Simulation summary

With HSE06+D3(BJ), we obtain for monoclinic C6H3F3 (space group C2/c, #15) (at 3 GPa) a theoretical smallest direct gap of 5.496 eV.

With N12, we obtain for trigonal Se2 Te1 Zn3 (space group P31m, #157) a m_e* of 0.11 m0.

Calculations on TiTaMo4 (space group Cmmm) with EAM (force field) (remark: without LO-TO splitting) yield an ω_max(Γ) of 283 cm-1.

With HLE17, we obtain for AlGaSe2 (space group Cm) (on the lattice of AlGaTe2) a harmonic mean of the directional hole effective masses of 1.085 m0.

Calculations on trigonal Al3 B1 N2 P2 (space group P3m1, #156) with HSE06 (remark: doubtful: it includes the strain energy of another functional's geometry) yield a formation energy from the elements of -0.3 eV per atom.

Calculations on cubic intermetallic W3Sn (space group Pm-3n, #223) with HSE06 yield a formation energy from the elements of 0.4 eV per atom.

Calculations on monoclinic strontium scandium oxide (SrSc2O4) (space group C2/m, #12) with r²SCAN+D3(BJ) yield a formation energy from the elements of -3.5 eV per atom.

With rev-vdW-DF2, we obtain for ZrS2O6 (space group P-3m1) a strong-absorption onset (α = 10 μm⁻¹) of 4.437 eV, a R at 589 nm of 11.46 %, a refractive index at 589 nm of 2.024, a k (589 nm) of 0.000, a refractive index at 193 nm of 1.721 and a k (193 nm) of 1.183.

With HSEsol, we obtain for CH3I (space group P21/c) a theoretical band gap of 4.3 eV.

Calculations on tetragonal SrSnO3 (space group I4/mcm) (+3% biaxial strain in the (001) plane) with PBEsol yield a m_e* of 0.28 m0.

Calculations on Sr2Pt3ZnSb4 (space group P-4m2) with r2SCAN yield a formation energy from the elements of -0.8 eV per atom.

Calculations on Cu4O3 (space group I41/amd) (-2.4% biaxial strain in the (110) plane) with PBEsol+DMFT yield a theoretical band gap of 1.8 eV. When Cu4O3 (I41/amd) is measured, the band gap is 1.34 eV (film, UV-visible transmission).

With HSE06, we obtain for trigonal intermetallic La2Au6Al (space group P-3m1, #164) (+1.6% uniaxial strain along [0001], other dimensions held) a density of states N(E) averaged over approximately E_F ± 0.2 eV of 0.369 states/eV per atom and a tension-positive uniaxial stress of 2.095 GPa.

With rVV10, we obtain for C6H11NO5 (space group P1) (+1% uniaxial strain along [010]) a theoretical band gap of 4.7 eV.

Calculations on tetragonal intermetallic Pd2Ni (space group I4/mmm, #139) (spins ferromagnetic) with rVV10 yield a density of states N(E) averaged over approximately E_F ± 0.4 eV of 1.464 states/eV per atom, a near-E_F spin polarization of -51.98 % and a max. atomic spin moment m_s of 0.881 μ_B.

Calculations on hexagonal intermetallic TiZnAl (space group P63/mmc, #194) (-1% uniaxial strain along [1-100]) with BLYP (remark: doubtful) yield a density of states N(E) averaged over approximately E_F ± 0.2 eV of 0.524 states/eV per atom.